Simulation summary

Ca3Au (Cmcm), 197Au Mössbauer spectrum
functional: DFT (r2SCAN)
Mössbauer quadrupole splitting of gold: 1.16 mm/s
electric field gradient Vzz at Au: 10.8 ×10²¹ V/m²
Au quadrupolar asymmetry parameter ηQ: 0.27

ordered Hf0.75Zr0.25O2 (P-1), niobium on the hafnium site (NbHf), site 2i at 0.22 0.21 0.98
functional: r2SCAN with HSE06 band edges
remark: further charges may be stable
(+/0) CTL above the VBM: 3.88 eV
(+/0) CTL below the CBM: 1.63 eV
(0/−) CTL below the CBM: 1.11 eV

SrMn2Pt3 (P6/mmm)
functional: DFT (r2SCAN)
electric field gradient Vzz at Pt: -21.9 ×10²¹ V/m²
Pt quadrupolar asymmetry parameter ηQ: 0.21

ordered Mg0.5Cd0.5O (Cm), cadmium-on-magnesium antisite (CdMg), site 2a at 0.26 0 0.76, in the growth that favours it most
functional: r2SCAN with HSE06 band edges
energy of formation for net charge 0 with the electron chemical potential at the VBM: -0.02 eV

AlAsS3 (C2/m)
functional: HSE06 + spin-orbit coupling
intrinsic Seebeck coefficient along the direction of highest electrical conductivity at 900 K: -770 μV/K
Seebeck coefficient S of the undoped material at 900 K along the axis of second-highest conductivity: 312 μV/K
thermoelectric power of the undoped crystal along its least conducting principal axis at 900 K: -79 μV/K

Na6OsO6 (R-3)
functional: DFT (r2SCAN)
absolute value of eQV_zz/h at the osmium nucleus: 439 MHz
highest NQR transition frequency for Os: 220 MHz

Sr3RuO6 (R-3)
functional: hybrid DFT (HSE06)
calculated Eg: 0.94 eV

K2Hg2NiBr8 (C2/m)
functional: r2SCAN+U+rVV10
shortest Hg–Br distance: 2.47 Å
shortest Ni–Br distance: 2.49 Å
shortest K–Br distance: 3.28 Å

Sc2MnPt3Si4 (P-4m2)
functional: r2SCAN + spin-orbit coupling
orbital moment μL of Mn for spins parallel to the a axis: 0.047 Bohr magnetons
orbital magnetic moment of scandium with spins along the b axis: 0.007 Bohr magnetons
orbital magnetic moment of manganese with spins along the b axis: 0.045 Bohr magnetons

Sr2Ca3Ga2 (C2/m)
functional: DFT (r2SCAN)
average volume of strontium atoms by Bader partitioning: 27.7 Å³
average volume of calcium atoms by Bader partitioning: 25.5 Å³
average volume of gallium atoms by Bader partitioning: 59.0 Å³

Fm-3m PbF2(110) on Fm-3m RbBr(110)
functional: r2SCAN+rVV10 with HSE06 band edges
remark: this method missed its lab check
conduction band offset Ec(PbF2) − Ec(RbBr): -0.73 eV

monoclinic bismuth diselenide (10-1)/trigonal CaMg2Sb2(0001) interface
functional: r2SCAN+rVV10
ideal work of separation (W_sep): 0.63 J/m2

La8AuIn2 (C2/m), gold-197 Mössbauer spectra
functional: DFT (r2SCAN)
Mössbauer quadrupole splitting of gold: 1.25 mm/s
electric field gradient Vzz at Au: 11.5 ×10²¹ V/m²
Au quadrupolar asymmetry parameter ηQ: 0.38

Ni3Rh7 (C2/m)
functional: r2SCAN + spin-orbit coupling
magnetic anisotropy energy density: 0.45 MJ/m³
E_MAE: 0.036 meV per magnetic atom
anisotropy field Ba: 1.9 T
magnetic hardness parameter κ: 1.25
theoretical limit of the magnetic energy product (BH)_max: 71 kJ/m³

AuAsO3 (C2/m)
functional: GW (G0W0@HSE06)
calculated lowest direct bandgap: 1.26 eV

ordered Cd0.75Zn0.25O (Pmn21), zinc self-interstitial (Zn_{i}), in the growth that favours it most
functional: r2SCAN with HSE06 band edges
remark: further charges may be stable
formation energy with the Fermi level at midgap: -0.90 eV

MgHf5Co6 (Immm)
functional: r2SCAN + spin-orbit coupling
m_orb(Mg) for M ∥ c: -0.002 Bohr magnetons
orbital magnetic moment of magnesium with spins along the b axis: -0.002 Bohr magnetons

C12H12HgN6O8 (P-1)
functional: r2SCAN+rVV10
electric field gradient Vzz at Hg: -39.0 ×10²¹ V/m²
Hg quadrupolar asymmetry parameter ηQ: 0.68
absolute value of eQV_zz/h at the mercury nucleus: 365 MHz
highest NQR transition frequency for Hg: 196 MHz

Na2CeVO4 (P2/m)
functional: r2SCAN+U shifted to the HSE06 gap
589 nm absorption coefficient due to k-conserving transitions: 22 per μm

MnPS3 (C2/m)
functional: DFT (r2SCAN)
Neel temperature: 108 K
mean-field critical temperature: 197 K
Weiss temperature: -236 K
spin wave (SW) bandwidth WSW: 20 meV
maximum spin wave speed c_max: 11 km s⁻¹
minimum spin-wave velocity: 1.0 km s⁻¹
experimental value: Néel temperature 78 K, Curie-Weiss temperature -217 K, highest magnon energy 11.55 meV (at 1.8 K, by inelastic neutron scattering, on a single crystal)

amorphous Al0.9Tm0.1O1.5 on GaN
functional: DFT (r2SCAN)
remark: a learned potential made the glass
density ρ of the insulating film: 3.791 g/cm3
insulator's high-frequency relative permittivity ε∞: 2.820

ScHfIrAu (P4mm), iridium-193 Mössbauer spectra
functional: DFT (r2SCAN)
Mössbauer quadrupole splitting of iridium: -1.13 mm/s
electric field gradient Vzz at Ir: -7.30 ×10²¹ V/m²
Ir quadrupolar asymmetry parameter ηQ: 0.00

Ag2AuNpCl8 (P-1), gold-197 Mössbauer spectra
functional: DFT (r2SCAN)
Mössbauer quadrupole splitting of gold: -1.87 mm/s
electric field gradient Vzz at Au: -17.5 ×10²¹ V/m²
Au quadrupolar asymmetry parameter ηQ: 0.20

calcium nickel nitride (CaNiN) (P42/mmc)
functional: DFT (r2SCAN)
C11: 305 GPa
C12: 48.8 GPa
C13: 54.0 GPa
C33: 154 GPa
C44: 44.5 GPa
C66: 34.7 GPa

La6CoRu2Au (R3)
functional: DFT (r2SCAN)
absolute value of eQV_zz/h at the gold nucleus: 289 MHz
highest NQR transition frequency for Au: 144 MHz

Sr3Ir2Zn3 (Cmcm)
functional: DFT (r2SCAN)
electric field gradient Vzz at Ir: 11.0 ×10²¹ V/m²
Ir quadrupolar asymmetry parameter ηQ: 0.95
absolute value of eQV_zz/h at the iridium nucleus: 216 MHz
highest NQR transition frequency for Ir: 123 MHz

ordered Sn0.5Ge0.25Si0.25 (I-42d)
functional: DFT (r2SCAN)
polaron mass for electrons: 0.022 mₑ
h⁺ polaron eff. mass: 0.23 mₑ

BaIrGe2 (Cmcm)
functional: DFT (r2SCAN)
electric field gradient Vzz at Ir: 16.1 ×10²¹ V/m²
Ir quadrupolar asymmetry parameter ηQ: 0.51

CaLa3N4 (Pm-3m)
functional: DFT (r2SCAN)
Curie point temperature: 100 K
spin wave (SW) bandwidth WSW: 729 meV
spin wave stiffness parameter Dsw: 1440 meV Å²
exchange stiffness constant Aex: 3.8 pJ/m

C10H14CuIS2 (C2/m), conduction-band electrons
functional: r2SCAN + spin-orbit coupling
(S²σ/τ)_max at T = 600 K: 6.0 ×10¹⁰ W/(m K² s)
(S²σ/τ)_max at T = 900 K: 4.9 ×10¹⁰ W/(m K² s)

monoclinic Co2Al9(101)/trigonal GST(0001) interface
functional: r2SCAN+rVV10
remark: this method failed a lab check: work of separation
ideal work of separation (W_sep): 0.84 J/m2

SrPtAuIn2 (P4/nmm)
functional: DFT (r2SCAN)
electric field gradient Vzz at Au: 9.08 ×10²¹ V/m²
Au quadrupolar asymmetry parameter ηQ: 0.00
absolute value of eQV_zz/h at the gold nucleus: 120 MHz
highest NQR transition frequency for Au: 60.1 MHz